Computed values

With r²SCAN, we obtain for Al (R-3m, No. 166) a ρ_calc of 1.920 g/cm3, a mean distance to the closest neighbouring atom of 2.608 angstrom, a lattice parameter along the a axis of 7.091 angstrom, a c-axis length of 19.29 angstrom and a first-shell ⟨d⟩ at the Al site of 2.687 angstrom. As measured, Al (cubic, Fm-3m) has a density of 2.7 g/cm³ (293 K).
With PBEsol, we obtain for VTiC2 (P4/mmm, No. 123) a ρ_calc of 5.494 g/cm3, a mean distance to the closest neighbouring atom of 2.094 angstrom, a lattice parameter along the a axis of 2.978 angstrom, a c-axis length of 4.188 angstrom and a ⟨d⟩ from the V site to its 6 NNs of 2.102 angstrom.
With PBEsol, we obtain for ZrHf2C2N (P-3m1, No. 164) a ρ_calc of 11.10 g/cm3, a mean distance to the closest neighbouring atom of 2.273 angstrom, a lattice parameter along the a axis of 3.248 angstrom, a c-axis length of 7.963 angstrom and a ⟨d⟩ from the Zr site to its 6 NNs of 2.338 angstrom.
Calculations on Rh (Fm-3m, No. 225) with PBEsol yield a ρ_calc of 12.62 g/cm3, a mean distance to the closest neighbouring atom of 2.675 angstrom, a lattice parameter along the a axis of 3.783 angstrom and a ⟨d⟩ from the Rh site to its 12 NNs of 2.675 angstrom. In the lab, it shows a density of 12.5 g/cm³ (cubic) and a = 3.8 Å (cubic close packed, electrolytically deposited).
Calculations on TaZrGe2 (P4/mmm, No. 123) with PBEsol yield a ρ_calc of 9.346 g/cm3, a mean distance to the closest neighbouring atom of 2.640 angstrom, a lattice parameter along the a axis of 3.748 angstrom, a c-axis length of 5.280 angstrom and a ⟨d⟩ from the Ge site to its 6 NNs of 2.647 angstrom.
Calculations on Al2W4CN (P-3m1, No. 164) with PBEsol yield a ρ_calc of 13.22 g/cm3, a mean distance to the closest neighbouring atom of 2.302 angstrom, a lattice parameter along the a axis of 2.867 angstrom, a c-axis length of 14.39 angstrom and a ⟨d⟩ from the W site to its 3 NNs of 2.147 angstrom.
Calculations on 211 MAX phase AlNb2C with PBEsol yield a ρ_calc of 6.519 g/cm3, a mean distance to the closest neighbouring atom of 2.340 angstrom, a lattice parameter along the a axis of 3.091 angstrom, a c-axis length of 13.84 angstrom and a ⟨d⟩ from the Al site to its 12 NNs of 2.973 angstrom. In experiments on AlNb2C (P63/mmc), the density is 6.34 g/cm³ (polycrystal) and a = 3.107, c = 13.888 Å (X-ray diffraction).
With PBEsol, we obtain for Al2RuCo (P4/mmm, No. 123) (SL with (m, n) = (1, 1)) a ρ_calc of 7.225 g/cm3, a mean distance to the closest neighbouring atom of 2.505 angstrom, a lattice parameter along the a axis of 2.913 angstrom, a c-axis length of 5.793 angstrom, a mean Ru–neighbor distance (8 nearest neighbors) of 2.545 angstrom and a mean Co–neighbor distance (8 nearest neighbors) of 2.492 angstrom.
With PBEsol, we obtain for fluorite CdF2 (ε_[001] = -2%, uniaxial) a ρ_calc of 6.485 g/cm3, a mean distance to the closest neighbouring atom of 2.322 angstrom, a smallest first-neighbour distance of fluorine of 2.322 angstrom, a maximum first-shell F–neighbour separation r_max of 2.322 angstrom and an average strain perpendicular to the loading direction of 0.573 %. Experimentally, unstrained CdF2 (Fm-3m) has a density of 6.34 g/cm³ (single crystal).
With PBEsol, we obtain for TiMo3 (Pm-3n, No. 223) a ρ_calc of 8.984 g/cm3, a mean distance to the closest neighbouring atom of 2.568 angstrom, a lattice parameter along the a axis of 4.988 angstrom and a ⟨d⟩ from the Ti site to its 12 NNs of 2.788 angstrom.
Calculations on Rb (I4/mmm, No. 139) with PBEsol yield a ρ_calc of 1.639 g/cm3, a mean distance to the closest neighbouring atom of 4.831 angstrom, a lattice parameter along the a axis of 5.690 angstrom, a c-axis length of 5.349 angstrom and a shortest interatomic distance involving Rb of 4.831 angstrom. When Rb (cubic, Im-3m) is measured, the density is 1.53 g/cm³.
Calculations on GaAl2P3 (P3m1) with PBEsol yield a ρ_calc of 2.945 g/cm3, a mean distance to the closest neighbouring atom of 2.363 angstrom, a lattice parameter along the a axis of 3.862 angstrom, a c-axis length of 9.458 angstrom and a ⟨d⟩ from the Al site to its 4 NNs of 2.366 angstrom.
Calculations on rock-salt ScN (Fm-3m) (+2% uniaxial strain along [001]) with r²SCAN yield a ρ_calc of 4.253 g/cm3, a mean distance to the closest neighbouring atom of 2.240 angstrom, a smallest first-neighbour distance of scandium of 2.240 angstrom, a maximum first-shell Sc–neighbour separation r_max of 2.294 angstrom and an average strain perpendicular to the loading direction of -0.405 %. In experiments on unstrained ScN (cubic, Fm-3m), the density is 4.21 g/cm³ (theoretical (fully dense) density).
With PBEsol, we obtain for sudburyite (PdSb) (P63/mmc) a ρ_calc of 9.396 g/cm3, a mean distance to the closest neighbouring atom of 2.741 angstrom, a lattice parameter along the a axis of 4.089 angstrom, a c-axis length of 5.570 angstrom and a ⟨d⟩ from the Pd site to its 8 NNs of 2.752 angstrom. Experiment gives it a density of 9.41 g/cm³ (sudburyite, X-ray density) and a = 4.08 Å (NiAs type).
Calculations on B2 AlRu ((001) plane strained biaxially by +0.8%) with PBEsol yield a ρ_calc of 8.000 g/cm3, a mean distance to the closest neighbouring atom of 2.585 angstrom, a smallest first-neighbour distance of aluminum of 2.585 angstrom, a maximum first-shell Al–neighbour separation r_max of 2.585 angstrom and a strain along the (001) plane normal of -0.775 %. As measured, unstrained AlRu (CsCl type (B2), Pm-3m) has a density of 7.87 g/cm³ (theoretical density).
With PBEsol, we obtain for bcc V ((001) plane strained biaxially by -0.5%) a ρ_calc of 6.556 g/cm3, a mean distance to the closest neighbouring atom of 2.559 angstrom, a smallest first-neighbour distance of vanadium of 2.559 angstrom, a maximum first-shell V–neighbour separation r_max of 2.559 angstrom and a strain along the (001) plane normal of 0.579 %. Experiment gives unstrained V (Im-3m) a density of 6.1 g/cm³ (293 K).
Calculations on 4H-ZnS (starting from the P63mc structure) with PBEsol yield a ρ_calc of 4.204 g/cm3, a mean distance to the closest neighbouring atom of 2.320 angstrom, a lattice parameter along the a axis of 3.787 angstrom, a c-axis length of 12.40 angstrom and a shortest interatomic distance involving Zn of 2.319 angstrom. As measured, ZnS (P63mc) has a = 3.82, c = 12.48 Å (4H). As measured, ZnS (phase not stated) has a density of 4 g/cm³.
Calculations on 3C-SiC ((110) plane strained biaxially by +1%) with PBEsol yield a ρ_calc of 3.168 g/cm3, a mean distance to the closest neighbouring atom of 1.892 angstrom, a smallest first-neighbour distance of silicon of 1.892 angstrom, a maximum first-shell Si–neighbour separation r_max of 1.902 angstrom and a strain along the (110) plane normal of -0.293 %. Measurements on unstrained SiC (cubic, F-43m) find a density of 3.2 g/cm³ (298 K).
Calculations on layered RhLiO2 with PBEsol yield a ρ_calc of 6.325 g/cm3, a mean distance to the closest neighbouring atom of 2.079 angstrom, a lattice parameter along the a axis of 3.047 angstrom, a c-axis length of 13.89 angstrom and a ⟨d⟩ from the Rh site to its 6 NNs of 2.050 angstrom. In the lab, it shows a = 3.018, c = 14.2 Å (powder).
With PBEsol, we obtain for InAg (P-3m1, No. 164) a ρ_calc of 9.025 g/cm3, a mean distance to the closest neighbouring atom of 2.873 angstrom, a lattice parameter along the a axis of 3.188 angstrom, a c-axis length of 9.311 angstrom and a ⟨d⟩ from the In site to its 12 NNs of 3.127 angstrom.
With PBEsol, we obtain for cubic Laves phase Ir2Sr ((001) plane strained biaxially by -1.5%) a ρ_calc of 14.23 g/cm3, a mean distance to the closest neighbouring atom of 2.817 angstrom, a smallest first-neighbour distance of iridium of 2.660 angstrom, a maximum first-shell Ir–neighbour separation r_max of 2.706 angstrom and a strain along the (001) plane normal of 1.833 %.
Calculations on B1 PbTe with PBEsol yield a ρ_calc of 8.313 g/cm3, a mean distance to the closest neighbouring atom of 3.222 angstrom, a lattice parameter along the a axis of 6.443 angstrom and a ⟨d⟩ from the Pb site to its 6 NNs of 3.222 angstrom. Experimentally, it has a density of 8.16 g/cm³ (given as specific gravity) and a = 6.46 Å (single crystal, 300 K).
With PBEsol, we obtain for 3C-Ag ((001) plane strained biaxially by -1.5%) a ρ_calc of 10.85 g/cm3, a mean distance to the closest neighbouring atom of 2.824 angstrom, a smallest first-neighbour distance of silver of 2.824 angstrom, a maximum first-shell Ag–neighbour separation r_max of 2.877 angstrom and a strain along the (001) plane normal of 2.175 %. As measured, unstrained Ag (cubic close-packed, Fm-3m) has a density of 10.5 g/cm³.
With PBEsol, we obtain for MoAl2 (P4/mmm, No. 123) a ρ_calc of 4.429 g/cm3, a mean distance to the closest neighbouring atom of 2.646 angstrom, a lattice parameter along the a axis of 4.527 angstrom, a c-axis length of 2.742 angstrom and a ⟨d⟩ from the Mo site to its 10 NNs of 2.666 angstrom.